[SevenNet-l3i5 (machine-learned potential)] ordered CoGe₀.₅Si₀.₅ (space group P2₁, no. 4), (0 0 1)-oriented surface, t_film = 4.6 Å: surface energy = 1.7 J/m2
[r²SCAN+rVV10] GeSb2Se4 (space group R3m), sheet, 2 layers: cleavage energy = 0.4 J/m2
[SevenNet-0 (machine-learned potential)] gamma′-WCo₃, (1 1 1)-oriented surface, t_film = 6.2 Å: surface energy = 2.8 J/m2
[PET-MAD-S 1.6 (machine-learned potential)] Cd₅HgS₂Se₄ (space group P3m1, no. 156): elastic tensor component C44 = 13.35 GPa
[DFT-PBE] Al3InN4 (space group Cmmm): Voigt–Reuss–Hill shear modulus = 156.6 GPa, Hill Young's modulus EH = 380.4 GPa
[SevenNet-l3i5 (machine-learned potential)] Mg₂SnGeO₆ (space group R3, no. 146), point defect Si_Ge, 1 of 4 replaced: substitution energy = -2.5 eV
[hybrid DFT (HSE06)] willemite-II Si3N4 (space group I-43d), Se substituting for N, 1 in 16: theoretical largest Eg near the Fermi energy = 3.188 eV, theoretical HOMO-LUMO gap = 0.000 eV; vs experiment: undoped Si3N4 (amorphous): band gap = 5.0 eV (stoichiometric)
[r²SCAN+D3(BJ)] roquesite (copper indium sulfide): theoretical electronic band gap = 0.2 eV; vs experiment: band gap = 1.5 eV (chalcopyrite)
[DFT (r2SCAN)] wurtzite zinc sulphide (space group P6₃mc, no. 186), (101̄0)-oriented surface, t_film = 13.1 Å: E_vac − E_VBM = 6.2 eV; vs experiment: ZnS (phase not stated): ionisation energy = 7.5 eV
[DFT-PBE] ordered Hf₀.₅Zr₀.₅O₂ (space group P2₁, no. 4), point defect Cu_Zr, 1 of 4 replaced: unit cell dimension a = 5.163 Å, b-axis lattice constant = 5.175 Å, cell parameter along the c axis = 5.368 Å, average distance from the dopant site to its 7 nearest neighbors = 2.170 Å, atomic volume change ΔΩ/Ω0 = -0.999 %
[DFT-PBE] NbWS₄, freestanding sheet: workfunction = 5.9 eV
[DFT (LDA)] RhAl₃ (space group P4/mmm, no. 123), (1 1 0)-oriented surface, t_film = 8.0 Å: DOS within ~0.2 eV of EF = 0.537 states/eV per atom
[rev-vdW-DF2] ordered WS₁.₅Se₀.₅ (space group Cm, no. 8), freestanding sheet, 1-layer slab: theoretical electronic band gap = 1.8 eV
[DFT-PBEsol] nickel disilicide (space group Fm3̄m, no. 225): average volume per atom = 13 Å^3/atom; vs experiment: volume = 13.17 Å³/atom (diffraction)
[DFT (r2SCAN)] β-tungsten monoboride (space group Cmcm, no. 63): DOS within ~0.4 eV of EF = 0.353 states/eV per atom
[DFT (r2SCAN)] Al3NP2 (space group Pm): average volume per atom = 16 Å^3/atom
[DFT-PBEsol] TiWTaC₃ (space group P3m1, no. 156): average volume per atom = 10 Å^3/atom
[PBE0] AgHF2 (space group R-3m): theoretical largest Eg near the Fermi energy = 4.502 eV, theoretical HOMO-LUMO gap = 4.502 eV
[DFT-PBE] PdNiGe₂ (space group Pmn2₁, no. 31), (1 0 0)-oriented surface, t_film = 5.3 Å: workfunction = 4.3 eV
[DFT (r2SCAN)] InGaAl2P3As (space group Cm): hole effective mass (harmonic mean over directions) = 0.253 m₀, largest normal-mode wavenumber at the simulation cell's Brillouin-zone center = 419.7 cm-1
[DFT (r2SCAN)] HfNbCN (space group R3m, no. 160), neutral point defect V_N, 28-atom supercell, referenced to the pure elements (remark: doubtful): formation energy = 2.6 eV
[DFT-PBE] ordered Zr₀.₅Ti₀.₅Si (space group Pmn2₁, no. 31): DOS within ~0.2 eV of EF = 0.292 states/eV per atom
[LAK] vacancy-ordered double perovskite rubidium hexaiodoplatinate, neutral point defect I_Pt, 36-atom supercell, referenced to the pure elements (remark: doubtful: it includes the strain energy of another functional's geometry): formation energy = 2.9 eV
[MACE-MPA-0 (machine-learned potential)] MnVC2 (space group P-6m2), neutral V vacancy, 36-atom cell, from the pure elements: formation energy = 3.8 eV